CuLaCa [#63] by r2SCAN meta-GGA -> unsigned quadrupole coupling constant (QCC) of La 39.4 MHz, highest La NQR frequency 8.44 MHz, main component Vzz of the EFG tensor at Cu 5.47 ×10²¹ V/m², copper electric field gradient (EFG) asymmetry parameter 0.20, unsigned quadrupole coupling constant (QCC) of Cu 29.1 MHz, highest Cu NQR frequency 14.7 MHz
tialite (aluminum titanate) by r2SCAN meta-GGA -> unsigned quadrupole coupling constant (QCC) of Ti 11.2 MHz, highest Ti NQR frequency 2.34 MHz
MgCoP2O7 [P-1] by r2SCAN+U -> unsigned quadrupole coupling constant (QCC) of Co 81.2 MHz, highest Co NQR frequency 15.9 MHz
PtIrZrMg [#119] by r2SCAN meta-GGA -> unsigned quadrupole coupling constant (QCC) of Zr 8.52 MHz, highest Zr NQR frequency 2.56 MHz
IrSr₂N [#123] by r2SCAN+rVV10 -> unsigned quadrupole coupling constant (QCC) of N 1.95 MHz, highest N NQR frequency 1.46 MHz
Zn₂Rh₅Nb [#139] by r2SCAN meta-GGA -> unsigned quadrupole coupling constant (QCC) of Zn 2.81 MHz, highest Zn NQR frequency 0.843 MHz
AlGaZn [#107] by r2SCAN meta-GGA -> unsigned quadrupole coupling constant (QCC) of Ga 5.00 MHz, highest Ga NQR frequency 2.50 MHz, main component Vzz of the EFG tensor at Al 0.52 ×10²¹ V/m², aluminum electric field gradient (EFG) asymmetry parameter 0.00, unsigned quadrupole coupling constant (QCC) of Al 1.85 MHz, highest Al NQR frequency 0.556 MHz
InTaHf₂ [#123] by r2SCAN meta-GGA -> unsigned quadrupole coupling constant (QCC) of Ta 2353 MHz, highest Ta NQR frequency 504 MHz, main component Vzz of the EFG tensor at In -4.69 ×10²¹ V/m², indium electric field gradient (EFG) asymmetry parameter 0.00, unsigned quadrupole coupling constant (QCC) of In 87.5 MHz, highest In NQR frequency 14.6 MHz
dolomite CaMg(CO3)2 [R-3] by r2SCAN meta-GGA -> unsigned quadrupole coupling constant (QCC) of Mg 0.910 MHz, highest Mg NQR frequency 0.273 MHz, main component Vzz of the EFG tensor at C 3.16 ×10²¹ V/m², carbon electric field gradient (EFG) asymmetry parameter 0.00, main component Vzz of the EFG tensor at O 12.3 ×10²¹ V/m², oxygen electric field gradient (EFG) asymmetry parameter 0.93; vs expt.: quadrupole coupling 0.9 MHz (for Mg, for ²⁵Mg, by magic-angle-spinning NMR)
NaUI4Br2 [C2] by r2SCAN+U -> unsigned quadrupole coupling constant (QCC) of Br 108 MHz, highest Br NQR frequency 53.9 MHz
Ba3ScIrO6 [R-3c] by r2SCAN meta-GGA -> unsigned quadrupole coupling constant (QCC) of Sc 30.5 MHz, highest Sc NQR frequency 6.55 MHz, main component Vzz of the EFG tensor at O 7.87 ×10²¹ V/m², oxygen electric field gradient (EFG) asymmetry parameter 0.11, unsigned quadrupole coupling constant (QCC) of O 4.87 MHz, highest O NQR frequency 1.46 MHz
LiNaGeBr₄ [#74] by r2SCAN+rVV10 -> unsigned quadrupole coupling constant (QCC) of Li 0.035 MHz, highest Li NQR frequency 0.020 MHz, main component Vzz of the EFG tensor at Ge -2.66 ×10²¹ V/m², germanium electric field gradient (EFG) asymmetry parameter 0.17, unsigned quadrupole coupling constant (QCC) of Ge 12.6 MHz, highest Ge NQR frequency 2.10 MHz
CrBa₃S₅ [#193] by r2SCAN+rVV10 -> unsigned quadrupole coupling constant (QCC) of Cr 2.31 MHz, highest Cr NQR frequency 1.15 MHz
Mn₂CaF₆ [#136] by r2SCAN+U -> unsigned quadrupole coupling constant (QCC) of Mn 20.1 MHz, highest Mn NQR frequency 5.96 MHz
ZnBiP14 [Pnma] by r2SCAN meta-GGA -> unsigned quadrupole coupling constant (QCC) of Bi 644 MHz, highest Bi NQR frequency 107 MHz
Ca3Pd6In2 [Im-3m] by r2SCAN meta-GGA -> unsigned quadrupole coupling constant (QCC) of Pd 143 MHz, highest Pd NQR frequency 38.2 MHz, main component Vzz of the EFG tensor at In 17.6 ×10²¹ V/m², indium electric field gradient (EFG) asymmetry parameter 0.00, unsigned quadrupole coupling constant (QCC) of In 329 MHz, highest In NQR frequency 54.8 MHz
Co₉Sc₂Ca [#166] by r2SCAN meta-GGA -> unsigned quadrupole coupling constant (QCC) of Sc 4.63 MHz, highest Sc NQR frequency 0.992 MHz
AlNbAu₂ [#123] by r2SCAN meta-GGA -> unsigned quadrupole coupling constant (QCC) of Al 1.09 MHz, highest Al NQR frequency 0.326 MHz
InZnAg₂Ca [#44] by r2SCAN meta-GGA -> unsigned quadrupole coupling constant (QCC) of Zn 10.5 MHz, highest Zn NQR frequency 2.87 MHz, main component Vzz of the EFG tensor at In 7.51 ×10²¹ V/m², indium electric field gradient (EFG) asymmetry parameter 0.65, unsigned quadrupole coupling constant (QCC) of In 140 MHz, highest In NQR frequency 22.5 MHz
IrAlBiO₆ [#163] by r2SCAN meta-GGA -> unsigned quadrupole coupling constant (QCC) of Al 0.995 MHz, highest Al NQR frequency 0.293 MHz, main component Vzz of the EFG tensor at O 7.56 ×10²¹ V/m², oxygen electric field gradient (EFG) asymmetry parameter 0.47, unsigned quadrupole coupling constant (QCC) of O 4.68 MHz, highest O NQR frequency 1.35 MHz
AlLiOS [#26] by r2SCAN meta-GGA -> unsigned quadrupole coupling constant (QCC) of Al 7.53 MHz, highest Al NQR frequency 2.21 MHz, main component Vzz of the EFG tensor at O 2.80 ×10²¹ V/m², oxygen electric field gradient (EFG) asymmetry parameter 0.47, unsigned quadrupole coupling constant (QCC) of O 1.73 MHz, highest O NQR frequency 0.499 MHz
Sc4Ir7Ga6 [Im-3m] by r2SCAN meta-GGA -> unsigned quadrupole coupling constant (QCC) of Ga 8.22 MHz, highest Ga NQR frequency 4.11 MHz
CaAu2Al4Si [P4/nmm] by r2SCAN meta-GGA -> unsigned quadrupole coupling constant (QCC) of Al 4.16 MHz, highest Al NQR frequency 1.23 MHz, main component Vzz of the EFG tensor at Si -0.98 ×10²¹ V/m², silicon electric field gradient (EFG) asymmetry parameter 0.00
C₈H₁₃NO₃S [#4] by r2SCAN+rVV10 -> unsigned quadrupole coupling constant (QCC) of S 9.87 MHz, highest S NQR frequency 5.23 MHz
CaLiNaCl₄ [#74] by r2SCAN+rVV10 -> unsigned quadrupole coupling constant (QCC) of Li 0.043 MHz, highest Li NQR frequency 0.024 MHz, main component Vzz of the EFG tensor at Ca -1.08 ×10²¹ V/m², calcium electric field gradient (EFG) asymmetry parameter 0.23, unsigned quadrupole coupling constant (QCC) of Ca 1.06 MHz, highest Ca NQR frequency 0.226 MHz
ZrSrSb₂ [#166] by r2SCAN+rVV10 -> unsigned quadrupole coupling constant (QCC) of Zr 11.4 MHz, highest Zr NQR frequency 3.43 MHz, main component Vzz of the EFG tensor at Sb -3.38 ×10²¹ V/m², antimony electric field gradient (EFG) asymmetry parameter 0.00, unsigned quadrupole coupling constant (QCC) of Sb 44.4 MHz, highest Sb NQR frequency 13.3 MHz
InSmSrBr₆ [#163] by r2SCAN+rVV10 -> unsigned quadrupole coupling constant (QCC) of In 17.7 MHz, highest In NQR frequency 2.95 MHz, main component Vzz of the EFG tensor at Br -8.15 ×10²¹ V/m², bromine electric field gradient (EFG) asymmetry parameter 0.81, unsigned quadrupole coupling constant (QCC) of Br 60.8 MHz, highest Br NQR frequency 33.5 MHz
Zn₃CuPt₄Ba₂ [#115] by r2SCAN meta-GGA -> unsigned quadrupole coupling constant (QCC) of Cu 1.86 MHz, highest Cu NQR frequency 0.928 MHz
C₁₀H₅BrF₆O₃S [#2] by r2SCAN+rVV10 -> unsigned quadrupole coupling constant (QCC) of Br 555 MHz, highest Br NQR frequency 278 MHz
TiRu₂Ge [#123] by r2SCAN meta-GGA -> unsigned quadrupole coupling constant (QCC) of Ti 16.0 MHz, highest Ti NQR frequency 3.42 MHz, main component Vzz of the EFG tensor at Ge 5.08 ×10²¹ V/m², germanium electric field gradient (EFG) asymmetry parameter 0.00, unsigned quadrupole coupling constant (QCC) of Ge 24.1 MHz, highest Ge NQR frequency 4.01 MHz
InZn₂Ni₈ [#12] by r2SCAN meta-GGA -> unsigned quadrupole coupling constant (QCC) of In 31.2 MHz, highest In NQR frequency 5.08 MHz
VZrB₄ [#191] by r2SCAN meta-GGA -> unsigned quadrupole coupling constant (QCC) of V 0.432 MHz, highest V NQR frequency 0.093 MHz, main component Vzz of the EFG tensor at B 0.20 ×10²¹ V/m², boron electric field gradient (EFG) asymmetry parameter 0.00, unsigned quadrupole coupling constant (QCC) of B 0.194 MHz, highest B NQR frequency 0.097 MHz